Simulation summary

Y3Ga3Ir2O12 (Ia-3d, cubic) | r²SCAN | atomic volume 12 A^3/atom
Cu2SiS3 (Cmc21) | HSE06 | theoretical lowest direct bandgap 2.64 eV; vs experimental value: Cu2SiS3 (Cc): band gap = 2.56 eV (powder)
Sr3Zn3Te2O12 (Ia-3d, cubic), (1 1 0) surface | r2SCAN+rVV10 | surface energy per unit area 2.1 J m-2
La2SiO4Te (Pbcm) | DD-RSH-CAM with spin-orbit coupling | theoretical excess of the smallest direct bandgap over the fundamental bandgap at the DD-RSH-CAM level 0.00 eV
NaTaNb12O33 (Amm2, orthorhombic) | r²SCAN | compression modulus 75 GPa
CsTlCaSi4O10 (P-1, triclinic) | r2SCAN+rVV10 | atomic volume 16 A^3/atom
YNb2C3 (C2/m) | r²SCAN | ΔH_f -0.6 eV per atom
Rb3NbTeS3 (P1, triclinic) | r²SCAN | r2SCAN-calculated ε_inf 3.89
rhodium germanide (Pnma, orthorhombic) | revTPSS | net magnetic moment μ 0.0 μB/atom
MgSn2S3 (Pnma), In on Sn's site | r2SCAN+rVV10, against HSE06's band edges | donor transition level below the conduction band minimum 1.28 eV | acceptor CTL w.r.t. VBM 0.69 eV | depth ΔE of the deepest defect level from the closer of E_c and E_v 0.69 eV
Ir3Pt19Cu2Si12 (P-42m, tetragonal) | r²SCAN | atomic volume 15 A^3/atom
TiRe4N3 (P-6m2, hexagonal) | r²SCAN | compression modulus 388 GPa
NaLiGd2Mg2Si2O8F4 (I4_1/acd, tetragonal) | r2SCAN+U, at the ground state's structure | estimated depth of the Ce³⁺ 5d level below the conduction band edge 0.75 eV
ZnGe4(AsO4)6 (R-3, rhombohedral) | r2SCAN+rVV10 | ΔH_f -1.5 eV per atom
ZnInAlO4 (Cmcm) | HSE06 | theoretical bandgap energy 3.3 eV
CsBa3O(N3)2F3 (C2/m, monoclinic) | HSE06 | theoretical bandgap energy 4.0 eV
W3MoC4 (P6_3/mmc, hexagonal) | r²SCAN | compression modulus 387 GPa
YMgAlGeO6 (P2_1/c, monoclinic) | r²SCAN | density ρ 4.44 g/cc | energy relative to competing phases 39 meV per atom | cohesive energy (E_coh) 6.01 eV per atom
Hf4N5 (R-3m, rhombohedral) | r²SCAN | ΔH_f -1.8 eV per atom
Mg2Sc2Zr6C3N7 (Cmmm, orthorhombic) | LDA | compression modulus 239 GPa
LiCa2IBr2ClF (P21/m) | HSE06 | theoretical lowest direct bandgap 4.49 eV
BiPtTe (P213) | r²SCAN | net magnetic moment μ 0.0 μB/atom
SrY2Zr6N9 (C2/m) | r²SCAN | net magnetic moment μ 0.0 μB/atom
Rh3PtIn4 (Im-3m) | r2SCAN+rVV10 | density ρ 12.02 g/cc | energy relative to competing phases 45 meV per atom | cohesive energy (E_coh) 4.74 eV per atom | DOS at E_F 0.60 per eV per atom
Li2Mo2O7 (C2/c) | r2SCAN+U+rVV10 | density ρ 3.57 g/cc | energy relative to competing phases 24 meV per atom
Ni16Si7PoO32 (R3m, rhombohedral) | r2SCAN+U | modulus of rigidity (G) 86 GPa | Young's modulus of elasticity 227 GPa
K2NaYF6 (P2_1/c, monoclinic) | r2SCAN+rVV10 | ΔH_f -3.6 eV per atom
hexagonal ditantalum nitride (P-31m, trigonal) | r²SCAN | compression modulus 302 GPa; vs experimental value: Ta2N (phase not stated): bulk modulus = 360 GPa
CsIn3Br6 (Pnnm, orthorhombic), (1 2 0) surface | r2SCAN+rVV10 (remark: perhaps lowered by a distortion) | surface energy per unit area 0.2 J m-2
Y4NiAu3Pb4 (P-43m) | r²SCAN | compression modulus 81 GPa
GaHfN2 (P3m1) | r²SCAN | atomic volume 12 A^3/atom
KNaTlGaF6 (P4_2/mmc, tetragonal) | r²SCAN | compression modulus 52 GPa